{"formula": "tetragonal dysprosium oxychloride (DyOCl)", "sg": "P4/nmm, tetragonal", "measured": "ordered moment = 10.1 μB (tetragonal PbFCl-type, for Dy, 3.5 K, powder neutron diffraction)", "xc": "r²SCAN", "largest on-site spin moment [μ_B]": 4.905}
{"formula": "perovskite InCrO3", "case": "(001) face, 7.7 Å thin film", "xc": "PBEsol", "remark": "not the ground state", "largest on-site spin moment [μ_B]": 2.414}
{"formula": "Ba3Cr2S6", "sg": "R-3c", "xc": "AM05", "remark": "not the ground state", "largest on-site spin moment [μ_B]": 2.973}
{"formula": "trigonal lead manganese chloride PbMn2Cl6", "sg": "P-31m, trigonal", "xc": "SOGGA", "largest on-site spin moment [μ_B]": 4.436}
{"formula": "rhombohedral TiIr2RhAl4 intermetallic", "sg": "R-3m, rhombohedral", "case": "(11-20) face, 8.5 Å thin film", "xc": "PBEsol", "remark": "not the ground state; doubtful", "largest on-site spin moment [μ_B]": 0.000}
{"formula": "tetragonal Rb2KVOF5", "sg": "I4mm, tetragonal", "xc": "BLYP", "largest on-site spin moment [μ_B]": 0.965}
{"formula": "defect chalcopyrite cobalt thiogallate", "xc": "r²SCAN", "largest on-site spin moment [μ_B]": 2.403}
{"formula": "tetragonal manganese tin telluride MnSn4Te5", "sg": "I4, tetragonal", "xc": "HSE12s", "remark": "not the ground state", "largest on-site spin moment [μ_B]": 4.746}
{"formula": "Sr2IrCuO6", "sg": "I4/m", "case": "(100) surface, 5.3 Å film", "xc": "PBEsol", "remark": "not the ground state", "largest on-site spin moment [μ_B]": 0.000}
{"formula": "stannite-type CuMn2InSe4", "xc": "r²SCAN", "largest on-site spin moment [μ_B]": 4.354}
{"formula": "monoclinic potassium vanadium bromide K2VBr6", "sg": "C2/m, monoclinic", "case": "(001) face, 17.8 Å thin film", "xc": "HSE06", "largest on-site spin moment [μ_B]": 1.065}
{"formula": "Na2AuCoO4", "sg": "Amm2", "xc": "PBEsol+U", "remark": "not the ground state", "largest on-site spin moment [μ_B]": 2.952}
{"formula": "cubic Ba2PoMnO6", "sg": "Fm-3m, cubic", "case": "(110) face, 5.8 Å thin film", "xc": "PBEsol", "remark": "not the ground state", "largest on-site spin moment [μ_B]": 2.186}
{"formula": "Rb2VF2Cl4", "sg": "C2/m", "case": "(110) surface, 5.6 Å film", "xc": "PBEsol", "largest on-site spin moment [μ_B]": 0.765}
{"formula": "CrAuSe4", "sg": "P2/m", "xc": "r²SCAN", "largest on-site spin moment [μ_B]": 2.992}
{"formula": "trigonal Co7Ge3Si", "sg": "P3m1, trigonal", "case": "Co-site Cu (next to 6 Co, 2 Ge and 3 Si), 1 of 21 replaced", "xc": "r²SCAN+rVV10", "largest on-site spin moment [μ_B]": 1.808}
{"formula": "tetragonal barium chromium sulfide BaCrS2", "sg": "P4/nmm, tetragonal", "case": "(001) face, 9.0 Å thin film", "xc": "HSE06", "largest on-site spin moment [μ_B]": 3.460}
{"formula": "orthorhombic magnesium zinc vanadium oxide MgZnV2O6", "sg": "Amm2, orthorhombic", "xc": "HSE06", "largest on-site spin moment [μ_B]": 0.715}
{"formula": "orthorhombic CrMnSb2O8", "sg": "Cmmm, orthorhombic", "xc": "HSE12s", "remark": "not the ground state", "largest on-site spin moment [μ_B]": 3.597}
{"formula": "tetragonal Pd2NiAu intermetallic", "sg": "P4/mmm, tetragonal", "case": "(110) face, 7.9 Å thin film", "xc": "HSE12", "largest on-site spin moment [μ_B]": 1.651}
{"formula": "Ag2Cu3F8", "sg": "C2/m", "case": "(110) surface, 10.2 Å film", "xc": "PBEsol", "largest on-site spin moment [μ_B]": 0.683}
{"formula": "monoclinic lithium chromium bromide LiCrBr4", "sg": "P2/m, monoclinic", "case": "sheet, 3L", "xc": "HISS", "largest on-site spin moment [μ_B]": 3.060}
{"formula": "manganese palladium telluride MnPdTe4", "case": "(010) film, t_film ≈ 8 Å, surface ∥ parent {11-20}_hex, Ni replacing the outermost Mn", "xc": "HSE12s", "largest on-site spin moment [μ_B]": 4.069}
{"formula": "CsFeF4", "sg": "P4/nmm", "xc": "BLYP", "remark": "not the ground state", "largest on-site spin moment [μ_B]": 4.161}